First-principles data

MgZnO2 (P4/mmm, no. 123), +2% uniaxial strain along [100], other dimensions held
functional: LDA
average electron effective mass: 0.25 m₀

In2GaAlO6 (Cm, no. 8), +1.5% uniaxial strain along [010]
functional: LDA
average electron effective mass: 0.23 m₀

GeBi4Te7 (P-3m1), +3% biaxial strain in the (0001) plane
functional: r²SCAN
average electron effective mass: 0.13 m₀
experiment: GeBi4Te7 (P-3m1): electron mass 0.27 m_e (298 K, conductivity mass, strongly degenerate n-type, plasma-edge reflectivity)

HfTi3O8 (Cm, no. 8), -0.75% biaxial strain in the (001) plane
functional: GGA-PBE
average electron effective mass: 0.94 m₀

Na2SrSiS4 (P-42c, no. 112)
functional: r²SCAN
average electron effective mass: 0.50 m₀

InGaO3 (R32), +1% biaxial strain in the (0001) plane
functional: LDA
average electron effective mass: 0.18 m₀

CsAgCl2 (P-3m1)
functional: r²SCAN
average electron effective mass: 0.37 m₀

AgCrO2 (C2/m), -3% biaxial strain in the (100) plane
functional: GGA-PBEsol
average electron effective mass: 0.73 m₀

W4S7Se (Cm, no. 8)
functional: PBE+D3(BJ)
remark: doubtful
average electron effective mass: 0.49 m₀

SnGeO4 (P321, no. 150), on the lattice of SnSiO4
functional: GGA-PBEsol
average electron effective mass: 0.41 m₀

Hf2Ti2S7Se (Cm, no. 8)
functional: GLLB-SC
average electron effective mass: 0.50 m₀

KBr (Fm-3m, no. 225), on the lattice of KCl
functional: WC
average electron effective mass: 0.35 m₀
experiment: unstrained KBr (Fm-3m): electron mass 0.7 m_e (polaron mass, cyclotron resonance)

Pb2InNbO6 (P4/mmm, no. 123)
functional: GGA-PBEsol
remark: doubtful
average electron effective mass: 0.44 m₀

delafossite LuAgO2
functional: GGA-PBE
average electron effective mass: 0.50 m₀

Ga2Al2AsSb3 (R3m, no. 160)
functional: mBJ
average electron effective mass: 0.17 m₀

MgSnZn2O4 (P-42m, no. 111), +1.6% uniaxial strain along [001], other dimensions held
functional: GGA-PBE
remark: doubtful
average electron effective mass: 0.53 m₀

K4ZnAs2 (R-3m)
functional: LDA
average electron effective mass: 0.23 m₀

InGaN2 (Cm), -1.6% uniaxial strain along [100]
functional: GGA-PBE
average electron effective mass: 0.05 m₀

B2NP (Cm, no. 8), +1.5% biaxial strain in the (001) plane, other dimensions held
functional: GGA-PBEsol
average electron effective mass: 0.46 m₀

Ca4PBiO (I4mm, no. 107)
functional: GGA-PBE
average electron effective mass: 0.26 m₀

GaSc2BN4 (Pm, no. 6), on the lattice of GaAl2BN4
functional: GGA-PBE
average electron effective mass: 0.61 m₀

CLYC (Cs2LiYCl6), +2% uniaxial strain along [110], other dimensions held
functional: r²SCAN
average electron effective mass: 1.48 m₀

TaRuCN (R3m, no. 160)
functional: SCAN
average electron effective mass: 0.56 m₀

sphalerite ZnTe
functional: WC
average electron effective mass: 0.07 m₀
experiment: electron mass 0.13 m_e